DFT results

When AlCu (P21/m) is calculated with GGA-PBEsol, the volume is 13.6 Å³ per atom. Measurements on AlCu (C2/m) find a volume of 14.03 Å³/atom (diffraction).
When the (010) surface of Pt3NiSi4 (P21/m) (8.8 Å film) is calculated with GGA-PBEsol, the density of states within about 0.2 eV of the Fermi level is 0.373 states/eV per atom.
We ran SevenNet-l3i5 (machine-learned potential) on the (11-20) surface of Ta2BP (R-3m) (5.0 Å film) and found that its surface energy is 2.16 J/m².
When lanthanum orthoantimonate(010) (Pbcn) (t<sub>film</sub> = 12.9 Å) is calculated with MACE-MPA-0 (machine-learned potential), the surface energy is 1.09 J/m².
We ran MACE-MPA-0 (machine-learned potential) on Mn<sub>2</sub>NiSi(100) (I-4m2) (t<sub>film</sub> = 3.6 Å) and found that its surface energy is 1.76 J/m².
When a sheet of ZrTiTe4 is calculated with GGA-PBE, the density of states within about 0.4 eV of the Fermi level is 0.400 states/eV per atom.
We ran GGA-PBE on NiCu<sub>3</sub>(11-20) (R-3m) (t<sub>film</sub> = 7.4 Å) and found that its work function is 4.21 eV.
We ran r²SCAN on C<sub>i</sub><sup>×</sup> in CaC2-type lanthanum dicarbide (C-rich environment, 24 atoms per supercell) and found that its formation energy is 1.60 eV.
We ran PBEsol+D3(BJ) on V<sub>In</sub><sup>×</sup> in CdInAlO<sub>4</sub> (Cm) (28-atom supercell, -1.6% in-plane biaxial strain, (11-20)-oriented in the ordered crystal's frame) and found that its net spin moment of the cell is 3 μB and its largest spin moment on one atom is 0.436 μB.
We ran r2SCAN+D3(BJ) on Hf3Zr2S10 (C2/m) and found that its lattice constant a is 22.25 Å, its lattice constant b is 3.640 Å, its lattice constant c is 8.601 Å, its density is 5.135 g/cm³, its mean distance to the nearest neighbour is 2.540 Å and its β of the conventional cell is 105.4 °.
We ran GGA-PBE on Al<sub>Ge</sub> (next to 1 Au, 3 Pt and 6 Zn) in PtAuZn<sub>2</sub>Ge<sub>2</sub> (R3m) (1 in every 8 substituted) (remark: doubtful: it includes the strain energy of another functional's geometry) and found that its substitution energy is -0.67 eV.
When RuNiSi<sub>2</sub>(100) (P2<sub>1</sub>) (t<sub>film</sub> = 9.1 Å) is calculated with HSE, the work function is 4.36 eV.
We ran GGA-PBEsol on thortveitite-type indium disilicate(110) (t<sub>film</sub> = 5.2 Å) and found that its mean distance to the nearest neighbour is 1.725 Å, its distance between the film's outermost nuclei is 4.205 Å and its shortest distance between two atoms is 1.638 Å.
We ran PET-MAD-S 1.6 (machine-learned potential) on LiAg3 (Pm-3m) and found that its formation energy is -0.11 eV per atom.
We ran SevenNet-l3i5 (machine-learned potential) on CoAg(11-20) (R-3m) (t<sub>film</sub> = 5.3 Å) and found that its surface energy is 1.28 J/m².
When a thin (11-20)-oriented layer of Li<sub>3</sub>InGa (thickness of about 9 Å, with substitution of the outermost In by Hg) is calculated with RPBE, the work function is 3.56 eV.
We ran PBE+D3(BJ) on In3Se2S (Cm) and found that its formation energy is -0.52 eV per atom.
When a neutral Sc vacancy (site 1 of 2) in Sc2Au2SnGe (P-4m2) (24-atom cell, from the pure elements) is calculated with rev-vdW-DF2 (remark: doubtful: it includes the strain energy of another functional's geometry), the formation energy is 3.27 eV.
We ran MS2 on Ga<sub>3</sub>P<sub>2</sub>As(11-20) (P3m1) (t<sub>film</sub> = 5.8 Å) and found that its electron affinity is 5.05 eV.
We ran GGA-PBEsol on a thin (11-20)-oriented layer of strontium digermanide (~8 Å thick) and found that its work function is 3.63 eV.
When Se<sub>Te</sub><sup>×</sup> in Zr<sub>2</sub>S<sub>2</sub>SeTe (P3m1) (pure-element reservoirs, 24-atom supercell) is calculated with DFT-LDA (remark: doubtful: it includes the strain energy of another functional's geometry), the formation energy is -0.68 eV.
When a sheet of GeCrTe3 (R-3) (1 layer) is calculated with DFT-LDA, the calculated band gap is 0.18 eV. Measurements on bulk GeCrTe3 (R-3) find a band gap of 0.6 eV (indirect, approximate).
We ran GGA-PBEsol on ZnSiSb<sub>2</sub>(11-20) (R3m) (t<sub>film</sub> = 8.6 Å) (remark: doubtful: it includes the strain energy of another functional's geometry) and found that its surface energy is 0.51 J/m².
We ran PET-MAD-S 1.6 (machine-learned potential) on Ga5As4Sb (Cm) and found that its formation energy is -0.39 eV per atom.